compound, space group, case, theory, result, experiment
BiS3Tl3, "R3m, #160", -, r²SCAN+rVV10, atomic volume 27.9 Å³ per atom, -
KNaO5Si2, "P2_1, #4", -, r2SCAN, atomic volume 14.6 Å³ per atom, KNaO5Si2 (P21/c): volume 14.52 Å³/atom (diffraction)
Fe2ScSi2, "I4/mmm, #139", no spin, r2SCAN, bulk modulus B0 166 GPa, -
Zr2Ti2As3, I213, -, r2SCAN, atomic volume 17.9 Å³ per atom, -
LaMg3Sb3, "R-3, #148", -, HSE06, calculated E_gap 1.13 eV, -
CdMnGa4S8, P-4, -, r²SCAN+rVV10, D_calc 3.80 g/cc; formation energy ΔEcp relative to the most competing phases 1 meV/atom; cohesive energy 3.84 eV/atom, -
Ca2FeO6Re, "P2_1/c, #14", -, r2SCAN, largest local moment 3.74 μ_B; net magnetization 0.00 T; energy of the lowest non-ferromagnetic order relative to the ferromagnetic state -73 meV per magnetic atom, "ordered moment 4 μB (monoclinic double perovskite, low-temperature phase 1, for Fe, 2 K, neutron powder diffraction), saturation moment per atom 0.24 μB (double perovskite)"
Hf(SeO3)2, P-3, -, r²SCAN+rVV10, enthalpy of formation -1.81 eV/atom, -
AuBa2N, "P6_3/mmc, #194", -, r²SCAN+rVV10, enthalpy of formation -0.69 eV/atom, -
AgCdZr2, "Fm-3m, #225", -, PBE, atomic volume 21.2 Å³ per atom, -
CsF4Mo, "P2/m, #10", -, r2SCAN, atomic volume 19.2 Å³ per atom, -
CoV2O6, I4/mmm, -, r2SCAN, net magnetic moment μ 0.00 Bohr magnetons per atom, "CoV2O6 (P-1): saturation moment per atom 0.3222 μB (powder, in a saturating field, 2 K, magnetisation isotherm)"
KSrCeBiO6, F-43m, -, r2SCAN, electronic contribution to the dielectric constant from r2SCAN 4.77, -
AcBrTe, "P4/nmm, #129", -, r²SCAN+D4, net magnetic moment μ 0.00 Bohr magnetons per atom, -
Ge2Li2O7Ti, "C2/c, #15", -, r2SCAN, atomic volume 10.6 Å³ per atom, -
KAu2Bi, P63/mmc, no spin, r2SCAN, D_calc 8.66 g/cc; cohesive energy 2.69 eV/atom; electronic DOS g(EF) 0.31 per eV per atom, -